Computed values

Calculations on TiNbAl4 in F-43m with SCAN yield a volume of 15.7 A^3/atom.
Calculations on rhombohedral In2Ga2AsP3 in No. 160 with r2SCAN yield a volume of 23.8 A^3/atom.
Calculations on NbSe2 in P63/mmc with PET-OMAD-S (machine-learned potential) yield a volume of 24.2 A^3/atom. Experimentally, NbSe2 (P63/mmc) has a volume of 21.44 Å³/atom (diffraction).
Calculations on wurtzite cadmium oxide (ε_[1-100] = +2%, uniaxial) with SOGGA yield a volume of 16.1 A^3/atom. Experiment gives unstrained CdO (Fm-3m) a volume of 12.95 Å³/atom (diffraction).
With r²SCAN+SOC, we obtain for rhombohedral Cd4ZnS3Se2 in No. 160 a volume of 25.5 A^3/atom.
Calculations on trigonal Sn4Ge7Si in No. 156 ((0001) biaxial strain, ε = -2%) with MACE-MPA-0 (machine-learned potential) yield a volume of 26.2 A^3/atom.
Calculations on orthorhombic Rb2PdF2Br2 in No. 25 with optB88-vdW yield a volume of 27.3 A^3/atom.
Calculations on 211 MAX phase Ta2AlC ((10-10) biaxial strain, ε = +2.4%) with PET-OMAD-S (machine-learned potential) yield a volume of 14.6 A^3/atom.
With SevenNet-0 (machine-learned potential), we obtain for cubic Ru4NiPd3P4 in No. 215 a volume of 14.4 A^3/atom.
Calculations on cubic NbNi3 in No. 223 with r2SCAN yield a volume of 12.3 A^3/atom. Experiment gives NbNi3 (Pmmn) a volume of 12.32 Å³/atom (diffraction).
With r2SCAN, we obtain for Ca3PN3 in P4/mmm a volume of 15.3 A^3/atom.
Calculations on B2 PdLi with SevenNet-0 (machine-learned potential) yield a volume of 13.5 A^3/atom. When it is measured, the volume is 13.31 Å³/atom (diffraction).